First-principles data

Neutral interstitial Cl in VCdCsCl<sub>6</sub> in P312, no. 149 (27 atoms/cell) was studied in B3PW91 (remark: doubtful), where its calculated largest energy gap near the Fermi level equals 1.878 eV.
A neutral N monovacancy (next to 3 Si and 1 Sn) in SnGe<sub>2</sub>Si<sub>3</sub>N<sub>8</sub> in R3m, no. 160 (28 atoms/cell) was studied in mBEEF, where its calculated largest energy gap near the Fermi level equals 2.082 eV and its calculated energy separation between the highest filled and lowest empty states equals 0.000 eV.
A substitutional B impurity at the Ge site in Bi<sub>2</sub>Ge<sub>3</sub>O<sub>9</sub> in P6<sub>3</sub>/m, no. 176 (substituted fraction x = 1/6) was studied in HSE06, where its calculated largest energy gap near the Fermi level equals 2.497 eV, its calculated energy separation between the highest filled and lowest empty states equals 2.181 eV, its total spin magnetic moment of the cell equals 1 Bohr magnetons and its largest local magnetic moment (spin contribution) equals 0.387 Bohr magnetons.
Fe substituting for V in TiVO4 in Pca21 (1 in 8) was studied in HSE06 (remark: doubtful: the cells may differ in a second way, such as a distortion that only some of them made, so their differences needn't come from the stated change), where its calculated largest energy gap near the Fermi level equals 2.413 eV and its calculated energy separation between the highest filled and lowest empty states equals 2.413 eV.
Within PBEsol, a substitutional Cd impurity at the Ag site in InAgSiSe<sub>4</sub> in I-4, no. 82 (20% Cd-doped) is found to have a calculated largest energy gap near the Fermi level of 1.005 eV and a calculated energy separation between the highest filled and lowest empty states of 0.000 eV.
Within r²SCAN+D3(BJ), a substitutional Cl impurity at the F site (site 1 of 5) in VHf<sub>2</sub>NaF<sub>11</sub> in C2/m, no. 12 (substituted fraction x = 1/22) is found to have a calculated largest energy gap near the Fermi level of 3.647 eV and a calculated energy separation between the highest filled and lowest empty states of 1.989 eV.
A substitutional Si impurity at the C site in calcite (CaCO<sub>3</sub>) (substituted fraction x = 1/8) was studied in r2SCAN, where its calculated largest energy gap near the Fermi level equals 5.133 eV and its calculated energy separation between the highest filled and lowest empty states equals 5.133 eV.
Within r2SCAN, a substitutional As impurity at the Te site (site 2 of 3) in Ge<sub>7</sub>SSe<sub>3</sub>Te<sub>3</sub> in Cm, no. 8 (substituted fraction x = 1/12) is found to have a calculated largest energy gap near the Fermi level of 0.441 eV and a calculated energy separation between the highest filled and lowest empty states of 0.000 eV.
Within HSE06, PoS in P1 is found to have a calculated largest energy gap near the Fermi level of 0.968 eV and a calculated energy separation between the highest filled and lowest empty states of 0.968 eV.
Within HSE06, ZrMgNa<sub>2</sub>Se<sub>4</sub> in P2/m, no. 10 is found to have a calculated largest energy gap near the Fermi level of 1.489 eV and a calculated energy separation between the highest filled and lowest empty states of 1.489 eV.
Within LDA, InAl7N8 in Cm is found to have a calculated largest energy gap near the Fermi level of 3.419 eV and a calculated energy separation between the highest filled and lowest empty states of 3.419 eV.
Within RS-DDH, a neutral Cd vacancy (site 2 of 5) in Cd7HgS7Se in Cm (32-atom cell) (remark: doubtful: the moment doesn't fit the electron count, so bands are partly filled on this k-mesh) is found to have a calculated largest energy gap near the Fermi level of 1.301 eV, a calculated energy separation between the highest filled and lowest empty states of 0.000 eV, a total spin magnetic moment of the cell of 0.996 Bohr magnetons and a largest local magnetic moment (spin contribution) of 0.253 Bohr magnetons.
Within r²SCANh, a substitutional Se impurity at the O site (site 1 of 3) in thortveitite-type Ca<sub>2</sub>As<sub>2</sub>O<sub>7</sub> (substituted fraction x = 1/21) (remark: doubtful: the cell's symmetry or starting geometry may have kept it from a lower structure) is found to have a calculated largest energy gap near the Fermi level of 3.081 eV and a calculated energy separation between the highest filled and lowest empty states of 3.081 eV.
Within HSE06, a neutral Al-on-In antisite in ordered In<sub>0.25</sub>Al<sub>0.75</sub>P in Pc, no. 7 (32 atoms/cell) is found to have a calculated largest energy gap near the Fermi level of 2.532 eV and a calculated energy separation between the highest filled and lowest empty states of 2.532 eV.
Within PBEsol, a neutral Cl-on-Br antisite in RbTlClBr in P4/mmm (32-atom cell) is found to have a calculated largest energy gap near the Fermi level of 2.643 eV and a calculated energy separation between the highest filled and lowest empty states of 2.643 eV.
Within HSE06, a substitutional Sb impurity at the vanadium site in V<sub>2</sub>Ca<sub>3</sub>O<sub>8</sub> in C2/m, no. 12 (substituted fraction x = 1/8) is found to have a calculated largest energy gap near the Fermi level of 5.168 eV and a calculated energy separation between the highest filled and lowest empty states of 5.168 eV. Experiment gives undoped V2Ca3O8 (R3c) an optical gap of 3.5 eV (fundamental absorption boundary, optical absorption).
A substitutional Cl impurity at the F site (next to 6 K) in K<sub>2</sub>FrF<sub>3</sub> in P-3m1, no. 164 (8.33% Cl-doped) was studied in HSE12s, where its calculated largest energy gap near the Fermi level equals 6.752 eV and its calculated energy separation between the highest filled and lowest empty states equals 6.752 eV.
ordered SiS<sub>0.5</sub>Se<sub>1.5</sub> in Cm, no. 8 was studied in DSH, where its calculated largest energy gap near the Fermi level equals 4.134 eV and its calculated energy separation between the highest filled and lowest empty states equals 4.134 eV.
A neutral S monovacancy (site 1 of 3) in Zn<sub>6</sub>S<sub>5</sub>Se in C222, no. 21 (24 atoms/cell) was studied in N12, where its calculated largest energy gap near the Fermi level equals 1.700 eV and its calculated energy separation between the highest filled and lowest empty states equals 1.700 eV.
Within r²SCANh, a substitutional Zn impurity at the In site in In<sub>2</sub>Si<sub>2</sub>O<sub>7</sub> in C2/m, no. 12 (substituted fraction x = 1/6) is found to have a calculated largest energy gap near the Fermi level of 4.086 eV, a calculated energy separation between the highest filled and lowest empty states of 0.000 eV, a total spin magnetic moment of the cell of 0.999 Bohr magnetons and a largest local magnetic moment (spin contribution) of 0.178 Bohr magnetons.
Within HSE06, a neutral Cd monovacancy in CdAgKS<sub>2</sub> in P2/c, no. 13 (30 atoms/cell) is found to have a calculated largest energy gap near the Fermi level of 2.652 eV and a calculated energy separation between the highest filled and lowest empty states of 2.652 eV. In experiments on undoped CdAgKS2 (alloy, P-3m1), the band gap is 1.92 eV (diffuse reflectance).
A neutral Cl vacancy (site 2 of 2) in Mn2Cl2BrI in Cm (24-atom cell) was studied in DD-RSH-CAM (remark: doubtful: the cell, or its vacuum, may be too small for this result), where its calculated largest energy gap near the Fermi level equals 2.426 eV and its calculated energy separation between the highest filled and lowest empty states equals 1.567 eV.
Within HSE06, a sheet of CoTeI is found to have a calculated largest energy gap near the Fermi level of 1.553 eV and a calculated energy separation between the highest filled and lowest empty states of 1.553 eV.
A neutral Se-on-B antisite in BPSe<sub>4</sub> in I-4, no. 82 (30 atoms/cell) was studied in DD-RSH-CAM (remark: doubtful), where its calculated largest energy gap near the Fermi level equals 0.841 eV, its total spin magnetic moment of the cell equals 1 Bohr magnetons and its largest local magnetic moment (spin contribution) equals 0.260 Bohr magnetons.
Within HSE06, a substitutional P impurity at the Se site (site 1 of 3) in ordered Hg<sub>0.25</sub>Zn<sub>0.75</sub>Se in Pmn2<sub>1</sub>, no. 31 (substituted fraction x = 1/16) is found to have a calculated largest energy gap near the Fermi level of 1.573 eV and a calculated energy separation between the highest filled and lowest empty states of 0.000 eV.
A neutral O vacancy in Hg5O4Br2 in Ibam (44-atom cell) was studied in HSE06, where its calculated largest energy gap near the Fermi level equals 1.621 eV and its calculated energy separation between the highest filled and lowest empty states equals 1.621 eV.
Within SCAN0, ZrHfS<sub>2</sub>Se<sub>2</sub> in P2/m, no. 10 is found to have a calculated largest energy gap near the Fermi level of 2.081 eV and a calculated energy separation between the highest filled and lowest empty states of 2.081 eV.
Within HSE06, Mg3GaAlN4 in Cc is found to have a calculated largest energy gap near the Fermi level of 3.346 eV and a calculated energy separation between the highest filled and lowest empty states of 3.346 eV.
Al<sub>3</sub>Ga<sub>3</sub>ScN<sub>7</sub> in R3m, no. 160 was studied in LDA, where its calculated largest energy gap near the Fermi level equals 1.273 eV and its calculated energy separation between the highest filled and lowest empty states equals 1.273 eV.
A substitutional Cd impurity at the Mg site in B1 MgSe (substituted fraction x = 1/27) was studied in RS-DDH, where its calculated largest energy gap near the Fermi level equals 2.925 eV and its calculated energy separation between the highest filled and lowest empty states equals 2.925 eV. Measurements on undoped MgSe (zinc blende, F-43m) find a band gap of 4.05 eV (300 K).
A substitutional Ti impurity at the Mg site in chalcopyrite MgSiP<sub>2</sub> in I-42d, no. 122 (substituted fraction x = 1/8) was studied in DD-r²SCANH, where its calculated largest energy gap near the Fermi level equals 1.177 eV, its calculated energy separation between the highest filled and lowest empty states equals 1.177 eV, its total spin magnetic moment of the cell equals 2 Bohr magnetons and its largest local magnetic moment (spin contribution) equals 1.464 Bohr magnetons. Measurements on undoped MgSiP2 (chalcopyrite, I-42d) find a band gap of 2.34 eV (UV-vis-NIR transmittance).
Within HSE06, a two-dimensional structure of Y<sub>2</sub>OBr<sub>2</sub> is found to have a calculated largest energy gap near the Fermi level of 2.138 eV and a calculated energy separation between the highest filled and lowest empty states of 0.435 eV.